Computed values

Within r2SCAN, VS (P63/mmc) is found to have a volume of 16 Å³/atom. Experiment gives it a volume of 14.21 Å³/atom (diffraction).
Bi3S5 (P21/m) was studied in r2SCAN+rVV10, where its density equals 6.68 g/cm³, its energy above competing phases equals 15 meV/atom and its cohesive energy equals 3.29 eV/atom.
MgCd3Te4 (P-43m) was studied in r2SCAN+rVV10, where its volume equals 34 Å³/atom.
Within HSE06, LiCu$_3$Ti$_2$O$_6$ (C2/m) is found to have a calculated least direct gap of 2.54 eV.
FrFe$_2$Cl$_7$ (P2$_1$/m) was studied in r2SCAN+U, where its formation energy equals -1.3 eV/atom.
Mn$_4$N$_3$ (C2/m) was studied in r2SCAN, where its density equals 6.08 g/cm³, its energy above competing phases equals 6 meV/atom, its cohesive energy equals 4.48 eV/atom and its states at Fermi level equals 0.29 per eV per atom.
CaMg$_3$Te$_4$ (P4/mmm) was studied in r2SCAN+rVV10, where its bulk modulus equals 48 GPa.
Sr$_3$AuPO$_2$ (Pbcm) was studied in r2SCAN, where its formation energy equals -2.1 eV/atom.
Sr$_3$Sc$_2$O$_5$Se (P4/mmm) was studied in r2SCAN, where its shear modulus equals 43 GPa and its Young's modulus equals 111 GPa.
LiBaMgSbTe (Pnma) was studied in HSE06+D3, where its formation energy equals -1.2 eV/atom.
Within r2SCAN, RbDy$_2$AlO$_5$ (P2$_1$/c) (remark: 4f moments left out) is found to have a net magnetic moment of 0.0 μB/atom.
Within r2SCAN, monoclinic ordered Rb0.5KNa0.5RuO4 (No. 14) is found to have a mass that the first step gives off as O2 of 1.0 %.